GGA-PBEsol gives ordered Na₀.₅Li₀.₅AlO₂ (C222₁) a bulk modulus of 87 GPa.
GGA-PBEsol predicts that Al₂S₃(10-11) surface (R-3c) (slab thickness = 7.5 Å) has an E_vac − E_VBM of 6.9 eV.
vdW-DF-cx predicts that As at the S position (AsS) (site 1 of 6) in CdZn₅S₆ (P3m1) (on 1 of 18 sublattice sites) (remark: doubtful: it includes the strain energy of another functional's geometry) has a substitution energy E_sub of 2.7 eV.
HSE06@PBE gives tetragonal CsReO₄(001) surface (I4₁/amd) (slab thickness = 7.3 Å) an E_vac − E_VBM of 8.4 eV.
GGA-PBEsol gives the (001) surface of Ru2Sb2TeS (P21) (6.0 Å film) a WF of 4.1 eV.
SCAN gives a sheet of I-Cu2WS4 (I-42m) (2 layers) an E_vac − E_VBM of 5.9 eV.
GGA-PBEsol gives a slab cut parallel to the (101) plane of MnFe (film thickness ~8 Å, {111}-oriented with respect to the parent cubic axes, Pd in place of the outermost Mn) (remark: doubtful: the cells may be in different spin or electronic states, so their differences needn't come from the stated change) a WF of 5.3 eV.
HSE06@PBE predicts that a sheet of Sn2SSe (Amm2) (2 layers) (remark: doubtful) has a calculated lowest direct band-gap energy E_dir of 1.185 eV.
r²SCAN predicts that Sr₂TiNbO₆ (P4/mmm) has an average DOS within approximately ±0.4 eV of the Fermi level of 0.218 states/eV per atom.
GGA-PBE predicts that the (101) surface of Ta2Co (I4/mcm) (3.9 Å film) has a WF of 4.1 eV.
HSE06@PBE predicts that ordered Ga₀.₈Al₀.₂P₀.₂As₀.₈ (Cm) has a calculated lowest direct band-gap energy E_dir of 1.814 eV.
HSE gives ordered InP₀.₅Sb₀.₅ (Cm) (remark: doubtful: the step to a band edge, which was taken from another method's bands, may not hold here) a calculated electronic band gap of 0.0 eV.
rVV10 predicts that CrSi2-type TaGe₂(0001) surface (slab thickness = 4.5 Å) has a WF of 4.5 eV.
GGA-PBEsol predicts that TiNbSi₄(010) surface (Amm2) (slab thickness = 5.3 Å) has a mean distance to the closest neighbouring atom of 2.484 angstrom, a distance between the top and bottom atomic planes of the slab of 3.793 angstrom and a shortest interatomic distance of 2.390 angstrom.
GGA-PBE predicts that L10 NiPt (P4/mmm) has an a of 2.719 angstrom, a c-axis length of 3.624 angstrom, a ρ of 15.73 g/cm³, a mean distance to the closest neighbouring atom of 2.642 angstrom and a shortest interatomic distance of 2.642 angstrom.
SevenNet-l3i5 (machine-learned potential) gives ordered GeS₀.₂₅Se₀.₂₅Te₀.₅ (Pmm2) a V/N of 26 Å3/atom.
GGA-PBEsol predicts that a neutral vacancy on the Zn sublattice (VZn) in wurtzite ZnSe (P6₃mc) (36-atom host supercell) has an average outward relaxation of the first-neighbor shell around the defect of -0.145 angstrom and a largest displacement of a host atom of 0.192 angstrom.
optB88-vdW gives CuPt-type In₀.₅Al₀.₅P(11-20) surface (slab thickness = 6.1 Å) (remark: doubtful: it includes the strain energy of another functional's geometry) a surface energy σ of 0.9 J m⁻².
PBE+D3(BJ) predicts that a neutral Te-on-Se antisite (site 3 of 5) in Pt3TeSe5 (Cm) (27-atom cell, from the pure elements) has a formation energy E_f of 0.2 eV.
LDA gives a 2D sheet of TaMoSe₄ (Cm) (layer count 2) an average DOS within approximately ±0.2 eV of the Fermi level of 0.600 states/eV per atom.
WC+SOC gives the (001) surface of Au (I4/mmm) (10.1 Å film) (remark: doubtful) an average DOS within approximately ±0.2 eV of the Fermi level of 0.278 states/eV per atom.
AM05 predicts that the (10-10) surface of Mg2Sc (P63/mmc) (8.3 Å film) has a WF of 2.8 eV.
rev-vdW-DF2 predicts that a slab cut parallel to the (001) plane of Ba₂SnO₄ (≈13 Å thick, Ba → Sr substitution at the outermost Ba sites) has an EA of 2.1 eV.
PBE+D3(BJ) predicts that a 2D sheet of VSnS₃Se (P2₁/m) (1-layer-thick film) has a mean distance to the closest neighbouring atom of 2.425 angstrom, a vertical height h between the lowest and highest atoms of 3.070 angstrom, an a of 3.416 angstrom and a lattice constant b of 6.390 angstrom.
GGA-PBE gives AlGa7P7Sb (Cm) a V/N of 22 Å3/atom.
LAK predicts that HfSnSi₂O₈ (P-1) (remark: doubtful: it includes the strain energy of another functional's geometry) has an energy relative to the composition-weighted average of SnSiO₄ and HfSiO₄ in their P21/c forms of 3.044 meV per atom.
GGA-PBEsol gives Mn₂GaB(010) surface (Pmn2₁) (slab thickness = 12.9 Å) a magnetic moment of 1.0 μB per atom.
PET-OMAD-S (machine-learned potential) predicts that alpha-Sn has a V/N of 35 Å3/atom. Experiment gives it a volume of 34.19 Å³/atom (diffraction).
GGA-PBEsol predicts that beta-HgS(110) surface (F-43m) (slab thickness = 18.7 Å) has a surface energy σ of 0.2 J m⁻².
GGA-PBEsol predicts that the (001) surface of NaSi2 (P4132) (4.8 Å film) has a WF of 3.6 eV.
PET-OMat-S+D3(BJ) (machine-learned potential) predicts that Se at the S position (SeS) in KPt₂S₃ (R-3m) (on 1 of 12 sublattice sites) has a substitution energy E_sub of 0.3 eV.
MACE-MPA-0 (machine-learned potential) predicts that L10 PtFe(110) surface (P4/mmm) (slab thickness = 3.8 Å) has a surface energy σ of 2.0 J m⁻².